Calculated properties

Zn2SnGeP4 (space group I-4)
functional: PBEsol
remark: without LO-TO splitting
highest phonon wavenumber at q = 0 (without LO–TO splitting): 367 cm-1

chalcopyrite zinc silicon nitride, biaxial ε<sub>∥</sub> = -1%, (001) plane
functional: HSE06+BSE
refractive index n at 589 nm with electron-hole interaction: 2.329
experimental value: ZnSiN2 (Pna21): refractive index = 2.18 (film, at 676.4 nm, in the basal plane, TM guided mode, assumed to be n_y)

CuAgBa<sub>2</sub>P<sub>2</sub> (space group P-6m2)
functional: PET-OMat-S (machine-learned potential)
modulus of rigidity (Hill average): 31.51 GPa
Young's modulus E in the Hill approximation: 78.97 GPa
c<sub>11</sub>: 102.3 GPa
c<sub>12</sub>: 38.06 GPa
c<sub>13</sub>: 28.65 GPa
c<sub>33</sub>: 87.35 GPa

Al<sub>2</sub>PdZr (space group Cmcm)
functional: HSE06
remark: doubtful: it includes the strain energy of another functional's geometry
formation energy from the elements: -0.85 eV atom⁻¹

In6ZnGeN8 (space group P-42m)
functional: HSE06
calculated band gap: 0.71 eV

L11 CuPt (space group R-3m), biaxial ε<sub>∥</sub> = +3%, (11-20) plane
functional: PBEsol
remark: without LO-TO splitting
highest phonon wavenumber at q = 0 (without LO–TO splitting): 209 cm-1

TiW<sub>2</sub> (space group Cmmm)
functional: PBEsol
V/N: 15.5 Å³ per atom

cadmium diarsenide (CdAs<sub>2</sub>) (space group I4<sub>1</sub>22), uniaxial [110] strain of -1.5%
functional: r2SCAN
V/N: 25.2 Å³ per atom

β-molybdenum digermanide
functional: BEEF-vdW
V/N: 15.5 Å³ per atom
experimental value: MoGe2 (Pnma): volume = 15.65 Å³/atom (diffraction)

LaKSe<sub>2</sub> (space group P-3m1)
functional: evGW@r²SCAN
calculated direct gap E<sub>g</sub>,dir: 4.626 eV

Sn<sub>3</sub>SSe<sub>5</sub> (space group R3), [1-100]–[11-20] shear strain: +2.4%
functional: r²SCAN+D3(BJ)
lowest zone-centre optic mode frequency (negative when imaginary): 64.05 cm-1

Mn<sub>2</sub>LiNaCs<sub>2</sub>Te<sub>4</sub> (space group C222)
functional: HSE06
remark: not the ground state
largest normal-mode wavenumber at the simulation cell's Brillouin-zone center: 326.7 cm-1
maximum site-projected spin moment: 4.693 μB
ΔE<sub>mix</sub> vs. I-4m2 CsLiMnTe<sub>2</sub> and I-4m2 CsNaMnTe<sub>2</sub>: -3.348 meV atom⁻¹

WAgGa2 (space group P4/mmm)
functional: r2SCAN
formation energy from the elements: 0.24 eV atom⁻¹

PbRhTiLi (space group F-43m)
functional: PET-OMAD-S (machine-learned potential)
remark: without LO-TO splitting
highest phonon wavenumber at q = 0 (without LO–TO splitting): 377 cm-1

Ga<sub>4</sub>SrS<sub>7</sub> (space group C2/c)
functional: CAM-B3LYP
calculated band gap: 5.78 eV

Cu<sub>2</sub>ScLaO<sub>4</sub> (space group P-3m1)
functional: HSE06
calculated band gap: 3.62 eV

Ba2PtZnSb2 (space group Amm2)
functional: r2SCAN
V/N: 30.8 Å³ per atom

Co<sub>2</sub>P<sub>2</sub>SeS (space group P2<sub>1</sub>)
functional: HSE06
calculated band gap: 1.82 eV

Y2InN (space group P63/mmc)
functional: HSE06
DOS near E<sub>F</sub> (about ±0.2 eV): 0.447 states/eV per atom

NbCd<sub>2</sub>YO<sub>6</sub> (space group R3)
functional: GAM
CBM effective mass: 0.48 m_e

Zn<sub>2</sub>Mg<sub>2</sub>STe<sub>3</sub> (space group Pmm2), uniaxial [100] strain of +2%
functional: HSE06
calculated band gap: 2.11 eV

Ni<sub>3</sub>Co (space group R-3m), biaxial ε<sub>∥</sub> = +0.8%, (0001) plane
functional: HSE06
calculated band gap: 0.00 eV

ZnTi<sub>2</sub>La (space group P4/mmm)
functional: AM05
lowest zone-centre optic mode frequency (negative when imaginary): 94.46 cm-1

Pb2Cd2SeSTe2 (space group Pm)
functional: r2SCAN
remark: without LO-TO splitting
highest phonon wavenumber at q = 0 (without LO–TO splitting): 193 cm-1